Calculated properties

PBEsol gives Nb5Si3 (pentaniobium trisilicide) in I4/mcm a density of states within about 0.4 eV of the Fermi level of 0.427 states/eV per atom.
PBE predicts that B6PtRh5 in R32 (+1% isotropic strain within the (0001) plane) has a density of states within about 0.4 eV of the Fermi level of 0.239 states/eV per atom.
PBEsol gives Pd2Ni5 in R-3m (no spin) (remark: doubtful: the average over energy may be far from the value at the Fermi level itself, and can even change the other way) a density of states within about 0.4 eV of the Fermi level of 2.039 states/eV per atom.
AM05 gives KCoF3 (potassium cobalt fluoride) in P4/mmm (uniaxial ε_[100] = -3%, ε⊥ = 0) a density of states within about 0.4 eV of the Fermi level of 0.686 states/eV per atom, a largest spin moment on one atom of 2.613 μB, an energy relative to the unstrained cell of 4.518 meV/atom and a uniaxial stress, positive in tension of -4.599 GPa. In experiments on unstrained KCoF3 (P4/mmm), the ordered moment is 3.33 μB (powder, for Co, neutron diffraction).
TPSS predicts that Nb2C in Pnma (+1.6% uniaxial strain along [010]) has a density of states within about 0.4 eV of the Fermi level of 0.462 states/eV per atom.
PBEsol gives Bi6GaTl5 in I4/mmm (remark: doubtful) a density of states within about 0.4 eV of the Fermi level of 0.525 states/eV per atom.
SCAN gives MoAs (molybdenum monoarsenide) in P6_3/mmc a density of states within about 0.4 eV of the Fermi level of 0.458 states/eV per atom.
PBE gives TaS (tantalum monosulfide) in Pnma a density of states within about 0.4 eV of the Fermi level of 0.571 states/eV per atom.
PBEsol gives Y2Ni12As7 in P-6 a density of states within about 0.4 eV of the Fermi level of 0.598 states/eV per atom.
LDA gives TiTaAl2 in C2/m (+1.5% uniaxial strain along [010], other dimensions held) a density of states within about 0.4 eV of the Fermi level of 0.627 states/eV per atom.
r²SCAN gives Ge3Ni5Pt3Si5 in Pm (+1.5% isotropic strain within the (001) plane) a density of states within about 0.4 eV of the Fermi level of 0.273 states/eV per atom.
PBE+D3(BJ) predicts that Mo2ReSe8W in Pmm2 (+1% isotropic strain within the (010) plane) has a density of states within about 0.4 eV of the Fermi level of 0.235 states/eV per atom, an energy relative to the unstrained cell of 2.171 meV/atom and a mean in-plane stress, positive in tension of 1.841 GPa.